First-principles data

According to r2SCAN, Mg2PdH2 in I4/mmm, No. 139 has a formation energy of -0.27 eV/atom.
According to r2SCAN, Th2PbBi in R-3m, No. 166 has a density of 10.69 g/cm³, a cohesive energy of 4.88 eV/atom and a states at Fermi level of 0.542 per eV per atom.
According to r2SCAN+rVV10, Cs2KSb in F-43m, No. 216 has a formation energy of -0.57 eV/atom.
At the PBE level, Na2PtAsP in Cmcm, No. 63 shows a density of 5.28 g/cm³, an energy above competing phases of 117 meV/atom, a cohesive energy of 3.23 eV/atom and a states at Fermi level of 0.41 per eV per atom.
At the r2SCAN, for the best-conducting or the mean polarisation level, D023 Cu3Zn shows an energy of the lowest plasmon for the best-conducting or the mean polarisation of 10.42 eV.
According to r2SCAN, LaHoZn2 in Fm-3m (remark: 4f moments left out; the magnetic order is undecided) has a magnetic moment of 0.10 μB/atom.
At the r2SCAN+rVV10 level, KAg2P in P4/nmm, No. 129 (remark: without LO-TO splitting) shows a highest zone-center phonon of 304 cm-1.
According to G₀W₀@r2SCAN, LiBO2 in I-42d has a least direct gap by G0W0 from r2SCAN of 10.92 eV and an excess of the least direct gap over the band gap by G0W0 from r2SCAN of 0.09 eV. Experiment gives LiBO2 (P21/c) an optical gap of 7.56 eV (vacuum-UV transmission cutoff).
According to a learned potential, at 300 K with vibrations, on a structure that the potential relaxed and DFT didn't, Zr5Rh3H in P63/mcm, No. 193 has a volume at 300 K with vibrations by a learned potential of 17.07 Å³ per atom.
At the vdW-DF3-opt2 level, Ag2IrBr6 in P-31m shows a calculated band gap of 0.00 eV.
According to HSE06, Cu2CdO2 in C222, No. 21 has a magnetic moment of 0.00 μB/atom.
At the HSE06 level, CaCuBO3 in P21/m, No. 11 shows a calculated least direct gap of 2.91 eV.
According to r2SCAN, LiMgPO4 in I-4, No. 82 has a calculated least direct gap of 6.53 eV.
According to PBEsol, LiNiIrH7 in R3m has a volume of 7.1 Å³/atom.
At the r2SCAN level, VPt8 in I4/mmm, No. 139 shows a width of the hyperbolic range of photon energy of 0.00 eV, a chroma C* of 2, a lightness L* of 90, a redness a* of 0.00, a yellowness b* of 2 and a least plasma energy over polarisations of 5.30 eV.
At the the Bethe-Salpeter equation (on r2SCAN's bands) level, SrLuReH6 in F-43m, No. 216 (gap: HSE06) shows a binding energy of the lowest singlet exciton by the Bethe-Salpeter equation of 0.294 eV, a height of the first bright exciton above the lowest singlet of 3 meV, a separation of the lowest singlet from the first that isn't dark of 3 meV, a total oscillator strength of the first bright exciton of 1.66 per nm³, a best-polarised oscillator strength of the first bright exciton of 1.7 per nm³ and a height of the lowest singlet exciton above the lowest triplet of 45.4 meV.